TaGaCSi (#156), at 1.5 GPa / PBE+rVV10L / electronic DOS in a window of about ±0.2 eV centered on the Fermi energy 0.414 states/eV per atom
PdNi7Ge4Si4 (Pm), +1.5% biaxial strain in the (001) plane / r2SCAN / mean atomic volume 13.2 A^3/atom
WNbSi4 (#38) / r2SCAN / mean atomic volume 14.3 A^3/atom
rutile SnO2 (P42/mnm), -1.5% uniaxial strain along [001] / CHGNet 0.3.0+D3(BJ) (machine-learned potential) (remark: without LO-TO splitting) / top zone-centre optical mode 605 cm⁻¹ [lab value: unstrained SnO2 (P42/mnm): highest zone-centre phonon = 781 cm⁻¹ (Raman)]
zinc-blende cadmium sulfide / GW (G0W0 from PBE) / calculated VBM–CBM gap 1.88 eV [lab value: band gap = 2.46 eV (zincblende, 300 K, direct)]
Bi2Sb2SeTe5, sheet, +0.75% uniaxial strain along a shortest lattice vector / HSE06+D3(BJ) / valence band maximum below the vacuum level 5.40 eV
PbCNi3 (#221) / PBE+SOC / electronic DOS in a window of about ±0.2 eV centered on the Fermi energy 0.778 states/eV per atom
NiRuHf2Si2 (#166) / r2SCAN / calculated VBM–CBM gap 0.00 eV
In5PAs4 (I-4), -2% uniaxial strain along [100] / PBE / mean atomic volume 29.0 A^3/atom
ordered Mg0.5Zn0.5O (#156), +3% biaxial strain in the (0001) plane / GW (G0W0 from PBE) / calculated direct gap E_g,dir 3.309 eV [lab value: Mg0.5Zn0.5O (alloy, P63mc): band gap = 4.5 eV (film)]
CsCl-type CoTi, -2.25% uniaxial strain along [111], other dimensions held / AM05 (remark: doubtful) / total energy per atom referenced to zero strain 5.797 meV per atom / uniaxial stress (+ tensile, − compressive) -7.113 GPa
VNb3Ti2N6 (#8), -3% biaxial strain in the (001) plane / HSE06 / calculated VBM–CBM gap 0.00 eV
Na3AlCSe (Ima2), -2% biaxial strain in the (001) plane / HSE06@PBE / calculated VBM–CBM gap 1.27 eV
antifluorite potassium sulfide / r2SCAN+D3(BJ) (remark: without LO-TO splitting) / top zone-centre optical mode 179 cm⁻¹
sodium bismuth sulfide (NaBiS2) (#141), -1% biaxial strain in the (001) plane / PBEsol / calculated VBM–CBM gap 0.75 eV [lab value: NaBiS2 (alloy, Fm-3m): band gap = 1.4 eV (nanostructure, optical absorption)]
CdHgZnSe3 (P3m1) / revPBE / mean atomic volume 28.8 A^3/atom
hexagonal graphite (carbon), +1% biaxial strain in the (0001) plane / GFN1-xTB (tight binding) (remark: without LO-TO splitting) / top zone-centre optical mode 1443 cm⁻¹ [lab value: unstrained C (graphite, P63/mmc): highest zone-centre phonon = 1588 cm⁻¹ (E2u intralayer mode, IR active, infrared reflectance)]
Sn2SrCaO6 (#123) / PBEsol / volumetric mass density 5.791 g/cc / cell parameter along the c axis 4.042 Å
WMoO4 (P-6m2) / PET-MAD-S 1.6+D3(BJ) (machine-learned potential) / lowest zone-centre optic mode frequency (negative when imaginary) 23.80 cm⁻¹
ordered InP0.4As0.6 (#44) / GFN1-xTB (tight binding) / lowest zone-centre optic mode frequency (negative when imaginary) 21.71 cm⁻¹
bct indium / WC / electronic DOS in a window of about ±0.2 eV centered on the Fermi energy 0.444 states/eV per atom / mean carrier speed at the Fermi energy 15.26 10⁵ m/s / isotropically averaged Drude plasma energy 10.71 eV / ab-plane unscreened plasma frequency 10.86 eV / Drude plasma frequency for light polarized along c 10.38 eV / orientationally averaged ρλ figure of merit 7.032 10⁻¹⁶ Ω m² [lab value: plasma energy = 10.9 eV (unrestricted Drude plus two-Lorentz fit)]
ordered Sc0.5Al0.5N (#160) / MS2 / calculated VBM–CBM gap 3.17 eV
ordered Si0.5Sn0.5 (#51) / SevenNet-0 (machine-learned potential) / E_f 0.39 eV per atom
indium sulfide (In2S3), 2D sheet / PBEsol / mean nearest-neighbour distance 2.472 Å / out-of-plane distance between the outermost atoms 4.810 Å / cell parameter a 3.773 Å / average distance from the In site to its first coordination shell 2.540 Å
Pt5La (#191), +3% biaxial strain in the (0001) plane / PBE / mean atomic volume 19.8 A^3/atom [lab value: unstrained Pt5La (P6/mmm): volume = 18.42 Å³/atom (diffraction)]
SnSi2Ge3 (#156), +1% uniaxial strain along [0001] / SevenNet-l3i5 (machine-learned potential) / mean atomic volume 24.3 A^3/atom
NbSc2SrO6 (#155) / PBEsol / mean atomic volume 12.5 A^3/atom
CoVSi (#62) / PBE / highest spin moment of any atom 0.000 Bohr magnetons
Ga3B3N4As2 (#156) / r2SCAN / electronic DOS in a window of about ±0.4 eV centered on the Fermi energy 0.251 states/eV per atom
ZnHg2Pd (#25), +1.5% biaxial strain in the (001) plane / optB88-vdW (remark: doubtful) / total energy per atom referenced to zero strain 1.896 meV per atom
ordered PdGe0.25Si0.75 (#6) / r2SCAN+rVV10 / electronic DOS in a window of about ±0.2 eV centered on the Fermi energy 0.264 states/eV per atom
NbTiSi4 (#11) / rSCAN / electronic DOS in a window of about ±0.4 eV centered on the Fermi energy 0.402 states/eV per atom